Computed values

Formula & Space group & Case & Method & Result & experimental value \\
\hline
SnSi3O8 & Cmmm & - & DFT (LDA) & d$_{max}$ from Sn to its first coordination shell 1.999 angstrom & - \\
ZrHf$_{2}$S$_{6}$ & P$\bar{3}$m1 & +0.75% uniaxial strain along [1-100] & r2SCAN+D3(BJ) & lowest optical phonon frequency at Γ (imaginary shown as negative) 20.20 1/cm; one-third of the trace of the high-frequency dielectric tensor 7.658; n$_{avg}$ (long-wavelength limit, mean over directions) 2.767 & - \\
LaAs & F$\bar{4}$3m & - & MACE-MPA-0 (machine-learned potential) & average volume per atom 39 Å³ per atom & LaAs (Fm-3m): volume = 29.09 Å³/atom (diffraction) \\
VWO$_{4}$ & Cmmm & +2% biaxial strain in the (001) plane & r2SCAN+rVV10 & density of electronic states g(E) within roughly 0.2 eV on either side of the Fermi level 0.525 states/eV per atom & - \\
Hf$_{5}$CN$_{4}$ & R$\bar{3}$m & +1.5% biaxial strain in the (0001) plane & DFT-PBE & density of electronic states g(E) within roughly 0.2 eV on either side of the Fermi level 0.297 states/eV per atom; E$_{strained}$ − E$_{unstrained}$ 8.021 meV per atom; direction-averaged in-plane stress σ$_{ip}$ (positive for tension) 7.128 GPa & - \\
Al$_{8}$P$_{7}$As & Pmm2 & +1% uniaxial strain along [010] & PBE0@PBE & calculated minimum direct energy gap 2.842 eV & - \\
NiCo & Pm$\bar{3}$m & - & AM05 & average volume per atom 11 Å³ per atom & - \\
MgInLi$_{2}$ & Fm$\bar{3}$m & at 2 GPa & DFT-PBEsol & calculated band gap 0.0 eV & - \\